First-principles data

crystal  space group  case  theory  remark  result  experiment
Ge$_{3}$SeTe$_{2}$  Immm, no. 71  -  PET-OMat-S (machine-learned potential)  -  bulk modulus 46 GPa  -
In$_{3}$Ni$_{2}$  Immm, no. 71  -  HSE06  -  volume 18 Å³/atom  In3Ni2 (P-3m1): volume = 17.65 Å³/atom (diffraction)
In6N2P2SbAs  P1  -  HSE06  -  density of states within about 0.4 eV of the Fermi level 0.038 states/eV per atom  -
Pd$_{2}$AgAu  P2/m, no. 10  -  PBEsol  without LO-TO splitting  top optical phonon 208 cm-1  -
Na$_{2}$ThP$_{2}$  P-3m1, no. 164  uniaxially strained by +1.5% along [0001]  PBEsol  -  lowest optical phonon at the zone centre (negative if imaginary) 122.8 cm⁻¹; mean electronic relative permittivity 9.747; long-wavelength refractive index (mean over directions) 3.122  -
Ti$_{2}$Mn$_{3}$Fe  R-3m, no. 166  -  PBEsol  -  transverse speed of sound in a polycrystal 3.325 km/s; elastic Debye temperature 482.7 K  -
VPdNi2Ge2  P4mm  -  MS-PBEl  -  density of states within about 0.2 eV of the Fermi level 0.785 states/eV per atom  -
Pd$_{3}$FeZn$_{2}$  P4/mmm, no. 123  -  LDA  -  energy of formation -0.4 eV/atom  -
pyrophanite (MnTiO$_{3}$)  -  -  PBEsol  -  lowest optical phonon at the zone centre (negative if imaginary) 161.0 cm⁻¹  -
Ba$_{2}$AlTaO$_{6}$  Fm-3m, no. 225  -  PBEsol  -  bulk modulus 176 GPa  -
Mg$_{2}$Cu$_{6}$B  Fm-3m, no. 225  -  PBEsol  -  density of states within about 0.2 eV of the Fermi level 0.260 states/eV per atom  -
FeSi-type CoSi  -  uniaxially strained by +2.4% along [110]  HSE12s  -  volume 10 Å³/atom  -